Task: estimate the r2SCAN result for LiCa2Pd3 [R-3m].
Answer: plasma frequency 4.37 eV, vF,rms 5.89 ×10⁵ m/s, ρ0 × λ 17.0 ×10⁻¹⁶ Ω m², minimum plasma frequency 3.67 eV, maximum plasma energy ħω_p 4.68 eV and figure of merit ρλ along the optimal transport axis 15.3 ×10⁻¹⁶ Ω m²

Q: What does r2SCAN give for SrMgCuZn2 [Imm2]?
A: The average Bader volume of Sr is 19.7 Å^3, the average Bader volume of Mg is 8.3 Å^3, the average Bader volume of Cu is 25.6 Å^3 and the average Bader volume of Zn is 25.5 Å^3.

Q: What does HSE06 give for Cu₂CoO₃ [No. 59]?
A: The calculated electronic band gap is 3.2 eV.
In experiments on Cu2CoO3 (Pmmn), the band gap is 1.34 eV (nanostructure, diffuse reflectance).

Q: What does r2SCAN give for TaFeB₄ [No. 191]?
A: The Ta 5d electron count per atom (filled states) is 3.9, the Ta 5d-band center vs. EF (occupied states) is -4.84 eV, the Fe 3d electron count per atom (filled states) is 6.6, the Fe 3d-band center vs. EF (occupied states) is -3.31 eV, the B 2p electron count per atom (filled states) is 2.6 and the B 2p-band center vs. EF (occupied states) is -6.20 eV.